Within MACE-MPA-0+D3(BJ) (machine-learned potential), Ga4Te2SeS in Pm, #6 is found to have a shear modulus (Hill average) of 20.48 GPa, a Young's modulus (Hill average) of 51.40 GPa, a Poisson's ratio (Hill average) of 0.255, a longitudinal speed of sound in a polycrystal of 3.485 km/s, a transverse speed of sound in a polycrystal of 2.000 km/s and an elastic Debye temperature of 222.8 K. RbCsF2 in P4/mmm, #123 was studied in PBE+D3, where its shear modulus (Hill average) equals 11.67 GPa, its Young's modulus (Hill average) equals 30.16 GPa, its elastic constant C11 equals 36.99 GPa, its elastic constant C12 equals 19.23 GPa and its elastic constant C13 equals 13.48 GPa. Y3AlO6 in R3 was studied in GGA-PBEsol, where its shear modulus (Hill average) equals 70.46 GPa, its Young's modulus (Hill average) equals 183.3 GPa, its elastic constant C11 equals 295.1 GPa, its elastic constant C12 equals 147.8 GPa and its elastic constant C13 equals 95.39 GPa. Within PET-MAD-S 1.6+D3(BJ) (machine-learned potential), BiSb3Se3Te3 in R3m, #160 is found to have a shear modulus (Hill average) of 18.45 GPa and a Young's modulus (Hill average) of 46.49 GPa. Within MACE-MPA-0 (machine-learned potential), RuMgO3 in R-3, #148 (remark: doubtful: it relaxed to a cell whose proportions differ from the given one's by over 8%) is found to have a shear modulus (Hill average) of 38.56 GPa, a Young's modulus (Hill average) of 105.6 GPa, an elastic constant C11 of 184.4 GPa, an elastic constant C12 of 125.3 GPa, an elastic constant C13 of 104.9 GPa and an elastic constant C33 of 177.6 GPa. Sn3Ge3Si2 in P3m1 was studied in GFN1-xTB (tight binding), where its shear modulus (Hill average) equals 10.34 GPa, its Young's modulus (Hill average) equals 29.13 GPa, its elastic constant C11 equals 58.80 GPa, its elastic constant C12 equals 51.64 GPa, its elastic constant C13 equals 38.66 GPa and its elastic constant C33 equals 116.7 GPa. Hg2SSe in R-3m, #166 was studied in PET-OMAD-S (machine-learned potential), where its shear modulus (Hill average) equals 23.44 GPa, its Young's modulus (Hill average) equals 63.91 GPa, its elastic constant C11 equals 106.0 GPa, its elastic constant C12 equals 62.94 GPa, its elastic constant C13 equals 64.38 GPa and its elastic constant C33 equals 106.3 GPa. Co2MgO3 in P3m1, #156 was studied in GGA-PBE (remark: not the ground state), where its shear modulus (Hill average) equals 26.88 GPa, its Young's modulus (Hill average) equals 75.07 GPa, its elastic constant C13 equals 87.98 GPa, its elastic constant C33 equals 201.4 GPa, its elastic constant C44 equals 26.17 GPa and its largest spin moment on one atom equals 2.363 μB. L12 MgAg3 was studied in PET-OMat-S (machine-learned potential), where its shear modulus (Hill average) equals 25.99 GPa, its Young's modulus (Hill average) equals 69.88 GPa, its elastic constant C11 equals 94.33 GPa, its elastic constant C12 equals 64.99 GPa, its elastic constant C44 equals 38.11 GPa and its Poisson's ratio (Hill average) equals 0.344. InBNAs in P-6m2 was studied in PET-MAD-S 1.6+D3(BJ) (machine-learned potential), where its shear modulus (Hill average) equals 33.76 GPa, its Young's modulus (Hill average) equals 86.98 GPa, its elastic constant C11 equals 332.2 GPa, its elastic constant C12 equals 166.1 GPa, its elastic constant C13 equals -1.88 GPa and its elastic constant C33 equals 27.03 GPa. MnTiCa2O6 in P4/mmm, #123 was studied in SevenNet-l3i5 (machine-learned potential) (remark: not the ground state), where its shear modulus (Hill average) equals 89.40 GPa, its Young's modulus (Hill average) equals 224.8 GPa, its elastic constant C11 equals 277.4 GPa, its elastic constant C12 equals 81.93 GPa, its elastic constant C13 equals 94.66 GPa and its elastic constant C33 equals 291.0 GPa. Li3As in P63/mmc (on the lattice of Li3P) was studied in GGA-PBEsol, where its shear modulus (Hill average) equals 37.85 GPa, its Young's modulus (Hill average) equals 90.72 GPa, its elastic constant C11 equals 120.2 GPa, its elastic constant C12 equals 29.75 GPa and its elastic constant C13 equals 8.22 GPa. Al2GaScO6 in R3, #146 was studied in SevenNet-l3i5 (machine-learned potential), where its shear modulus (Hill average) equals 100.2 GPa, its Young's modulus (Hill average) equals 257.4 GPa, its elastic constant C11 equals 369.8 GPa, its elastic constant C12 equals 163.5 GPa, its elastic constant C13 equals 108.8 GPa and its elastic constant C33 equals 312.6 GPa. Ga4AlPAs4 in Cm was studied in PET-OMat-S+D3(BJ) (machine-learned potential), where its shear modulus (Hill average) equals 40.60 GPa and its Young's modulus (Hill average) equals 102.0 GPa. CuCoTi2 in P4mm, #99 was studied in PET-OMat-S (machine-learned potential), where its shear modulus (Hill average) equals 59.35 GPa, its Young's modulus (Hill average) equals 155.6 GPa, its elastic constant C11 equals 192.5 GPa, its elastic constant C12 equals 111.0 GPa, its elastic constant C13 equals 113.8 GPa and its elastic constant C33 equals 174.2 GPa. Within GGA-PBEsol, GaAlAsBi in I2_12_12_1, #24 is found to have a shear modulus (Hill average) of 29.70 GPa, a Young's modulus (Hill average) of 75.37 GPa, a Poisson's ratio (Hill average) of 0.269, a longitudinal speed of sound in a polycrystal of 3.999 km/s, a transverse speed of sound in a polycrystal of 2.250 km/s and an elastic Debye temperature of 248.7 K. Within GFN1-xTB (tight binding), Al2Ga6P7As in P3m1, #156 is found to have a shear modulus (Hill average) of 36.87 GPa, a Young's modulus (Hill average) of 93.64 GPa, an elastic constant C11 of 121.5 GPa, an elastic constant C12 of 47.07 GPa, an elastic constant C13 of 32.28 GPa and an elastic constant C33 of 143.8 GPa. In experiments on SiC (4-layer polytype, P63mc), the Young's modulus is 453 GPa (ceramic, mixed 4H/6H, powder with 1.69 wt% O, 3.20 g/cm3). In experiments on SiC (α, P63mc), the shear modulus is 197 GPa. Within r²SCAN, carborundum in P3m1, #156 is found to have a shear modulus (Hill average) of 184.4 GPa, a Young's modulus (Hill average) of 430.4 GPa, an elastic constant C11 of 517.6 GPa, an elastic constant C12 of 96.96 GPa and an elastic constant C13 of 36.97 GPa. Within LDA, Si3As4 in P-43m, #215 (at the lattice parameters of Ge3As4) is found to have a shear modulus (Hill average) of 37.05 GPa, a Young's modulus (Hill average) of 89.33 GPa, an elastic constant C11 of 88.09 GPa, an elastic constant C12 of 31.80 GPa and an elastic constant C44 of 44.53 GPa. Within MACE-MPA-0 (machine-learned potential), Ir3Pd3GeSi2 in P-6, #174 is found to have a shear modulus (Hill average) of 68.14 GPa, a Young's modulus (Hill average) of 184.9 GPa, an elastic constant C11 of 319.8 GPa, an elastic constant C12 of 185.2 GPa, an elastic constant C13 of 179.3 GPa and an elastic constant C33 of 239.8 GPa. Within PET-OMat-S (machine-learned potential), TiMo3N4 in P-6m2 is found to have a shear modulus (Hill average) of 204.8 GPa, a Young's modulus (Hill average) of 506.6 GPa, an elastic constant C11 of 558.8 GPa, an elastic constant C12 of 187.2 GPa, an elastic constant C13 of 181.3 GPa and an elastic constant C33 of 682.8 GPa. Experiment gives HfC (Fm-3m) a shear modulus of 193 GPa (300 K) and a Young's modulus of 410 GPa (reference value at or below room temperature). hafnium monocarbide in P6_3/mmc, #194 was studied in MACE-MPA-0 (machine-learned potential), where its shear modulus (Hill average) equals 74.56 GPa, its Young's modulus (Hill average) equals 199.8 GPa and its energy relative to the rocksalt structure equals 330.8 meV/atom. Within MACE-MPA-0 (machine-learned potential), Ni3CoSiGe3 in Pm, #6 is found to have a shear modulus (Hill average) of 64.51 GPa, a Young's modulus (Hill average) of 168.2 GPa, a Poisson's ratio (Hill average) of 0.304, a longitudinal speed of sound in a polycrystal of 5.490 km/s, a transverse speed of sound in a polycrystal of 2.915 km/s and an elastic Debye temperature of 410.9 K. HfAl in P4/mmm (on the lattice of TiAl) was studied in PET-MAD-S 1.6 (machine-learned potential), where its shear modulus (Hill average) equals 95.83 GPa, its Young's modulus (Hill average) equals 242.4 GPa, its elastic constant C11 equals 301.2 GPa, its elastic constant C12 equals 86.38 GPa, its elastic constant C13 equals 133.6 GPa and its elastic constant C33 equals 238.4 GPa. SnSi9 in R3m, #160 was studied in MACE-MPA-0 (machine-learned potential), where its shear modulus (Hill average) equals 39.53 GPa, its Young's modulus (Hill average) equals 101.7 GPa, its elastic constant C11 equals 137.9 GPa, its elastic constant C12 equals 50.55 GPa, its elastic constant C13 equals 44.72 GPa and its elastic constant C33 equals 159.6 GPa. Experimentally, ZnO (P63mc) has a shear modulus of 45.6 GPa (polycrystal, 298 K, density 5700 kg/m3, read from graph), a Young's modulus of 120 GPa (303 K) and a Poisson's ratio of 0.345 (isotropic average of measured elastic constants). Within PET-OMat-S (machine-learned potential), rock-salt zinc(II) oxide is found to have a shear modulus (Hill average) of 56.66 GPa, a Young's modulus (Hill average) of 152.1 GPa, an elastic constant C11 of 206.1 GPa, an elastic constant C12 of 137.2 GPa, an elastic constant C44 of 79.07 GPa and a Poisson's ratio (Hill average) of 0.342. In3SbS2Se4 in Cm was studied in PET-MAD-S 1.6+D3(BJ) (machine-learned potential), where its shear modulus (Hill average) equals 11.37 GPa, its Young's modulus (Hill average) equals 30.41 GPa and its Poisson's ratio (Hill average) equals 0.337. Within SevenNet-l3i5 (machine-learned potential), PbCoCr2 in Fm-3m, #225 is found to have a shear modulus (Hill average) of 29.84 GPa, a Young's modulus (Hill average) of 82.82 GPa, an elastic constant C11 of 142.0 GPa, an elastic constant C12 of 113.7 GPa, an elastic constant C44 of 48.81 GPa and a Poisson's ratio (Hill average) of 0.388. ScAlN2 in P3m1 (on the lattice of InAlN2) was studied in GGA-PBEsol, where its shear modulus (Hill average) equals 67.37 GPa, its Young's modulus (Hill average) equals 173.8 GPa, its elastic constant C11 equals 247.8 GPa, its elastic constant C12 equals 88.26 GPa and its elastic constant C13 equals 85.56 GPa. Na6CS in P-6m2, #187 was studied in MACE-MPA-0 (machine-learned potential), where its shear modulus (Hill average) equals 5.13 GPa, its Young's modulus (Hill average) equals 14.20 GPa, its elastic constant C11 equals 32.38 GPa, its elastic constant C12 equals 28.64 GPa, its elastic constant C13 equals 10.69 GPa and its elastic constant C33 equals 26.14 GPa. Within PBE+D4, BAl3Sb2As2 in Amm2, #38 is found to have a shear modulus (Hill average) of 40.03 GPa, a Young's modulus (Hill average) of 100.8 GPa, a Poisson's ratio (Hill average) of 0.259, a Vickers hardness (empirical estimate) of 6.045 GPa, a longitudinal speed of sound in a polycrystal of 5.327 km/s and a transverse speed of sound in a polycrystal of 3.040 km/s. Within GGA-PBE, CsCl-type ruthenium monosilicide in Pm-3m, #221 is found to have a shear modulus (Hill average) of 103.8 GPa, a Young's modulus (Hill average) of 274.1 GPa, an elastic constant C11 of 496.9 GPa, an elastic constant C12 of 132.8 GPa, an elastic constant C44 of 69.99 GPa and a Poisson's ratio (Hill average) of 0.320.